BeNH (P4/nmm, tetragonal); r²SCAN; density 1.81 g/cm³; energy above competing phases -12 meV/atom; cohesive energy 4.51 eV/atom
cesium bismuth magnesium selenide CsBiMgSe3 (Cmcm, orthorhombic); r2SCAN, of the electrons alone, at long wavelengths; birefringence 0.906; refractive index 2.674
In3Hf4C2Cl2 (P-3m1, trigonal); r2SCAN+rVV10; density 9.32 g/cm³; energy above competing phases 9 meV/atom; cohesive energy 5.88 eV/atom; states at Fermi level 0.20 per eV per atom
NaSi2N3 (Cmc21, orthorhombic); HSE06; volume 10.5 Å³/atom [measured: volume 10.59 Å³/atom (293 K, diffraction)]
cubic Na3Sb; r²SCAN; density 3.05 g/cm³; cohesive energy 2.00 eV/atom [measured: Na3Sb (hexagonal, P63/mmc): density 2.67 g/cm³ (calculated from crystal structure)]
CsPd2Br9 (P-6m2), no spin; r2SCAN+rVV10; computed band gap 0.55 eV
magnesium hafnium antimonide MgHfSb (I4/mmm, tetragonal); GGA-PBEsol; product of λ and the phonons' mean square energy 57 meV²; logarithmic mean energy of the phonons that couple 13.3 meV
HoPd2Pb (P63/mmc); r²SCAN; density 11.75 g/cm³; energy above competing phases 25 meV/atom; states at Fermi level 0.48 per eV per atom
barium mercury phosphide Ba4Hg2P (P4/mmm, tetragonal); PBEsol with the coupling to phonons; Sommerfeld coefficient γ 22.62 mJ/(mol K²)
Ba-Hg compound BaHg (Pm-3m, cubic); r2SCAN+rVV10; least plasma energy over polarisations 5.13 eV; share of sunlight that a flat surface absorbs 33 %; plasmonic quality −ε1/ε2 at 633 nm 0.60; reflectance at 633 nm 61 %; transmittance of daylight through a film 10 nm thick 36 %; contrast of the reflectance between polarisations at 633 nm 0 points
alpha-BiBr; r2SCAN+D4; holes' least distance to the next band, among the states near their edge 0.04 eV; hole mass in the lightest direction 0.43 mₑ; hole mass in the heaviest direction 0.86 mₑ; holes' distance to the next band at their edge 0.13 eV
PbBr2 (P-62m); r²SCAN; electronic permittivity 6.22